First-principles data

MgLaScCd [F-43m] | HSE06 | formation energy -0.21 eV/atom
trigonal SnHfS$_{3}$Te [P3m1, No. 156], constrained to the TiSnS$_{3}$Te lattice | rVV10 (remark: without LO-TO splitting) | highest phonon wavenumber at q = 0 (without LO–TO splitting) 330 cm-1
tetragonal Be$_{2}$SSe [I$\bar{4}$2d, No. 122], P = 15 GPa | DD-r2SCANH | computed minimum vertical band gap 3.878 eV
monoclinic SnSi$_{4}$O$_{9}$ [C2, No. 5] | evGW@r2SCAN | computed minimum vertical band gap 6.201 eV
trigonal Ta$_{3}$NaRb$_{2}$O$_{9}$ [P$\bar{3}$m1, No. 164] | PBEsol | bulk modulus B$_{0}$ 202 GPa
tetragonal In$_{2}$BaO$_{4}$ [I4$_{1}$/amd, No. 141] | HSE06 | m$_{e}$* 0.32 m0
BaIn2S2Se2 [Cccm] | r2SCAN (remark: without LO-TO splitting) | highest phonon wavenumber at q = 0 (without LO–TO splitting) 337 cm-1
hexagonal AlNi$_{6}$Hf [P$\bar{6}$m2, No. 187], constrained to the HfNi$_{6}$Sn lattice | PBEsol | resistivity ρ at 300 K 31.5 micro-ohm cm
cubic WScF$_{6}$ [Fm$\bar{3}$m, No. 225] | LDA | mean atomic volume 16.0 Å³ per atom
wurtz-stannite Cu$_{2}$MgSiSe$_{4}$ | r2SCAN (remark: without LO-TO splitting) | highest phonon wavenumber at q = 0 (without LO–TO splitting) 415 cm-1
monoclinic ZnAg$_{2}$SiO$_{4}$ [Pc, No. 7], -1% [001] uniaxial strain | PBEsol | mean atomic volume 12.8 Å³ per atom [experimental value: unstrained ZnAg2SiO4 (Pc): volume = 12.98 Å³/atom (diffraction)]
monoclinic Pt$_{3}$PdS$_{4}$ [C2/m, No. 12] | optB88-vdW | computed E$_{gap}$ 0.00 eV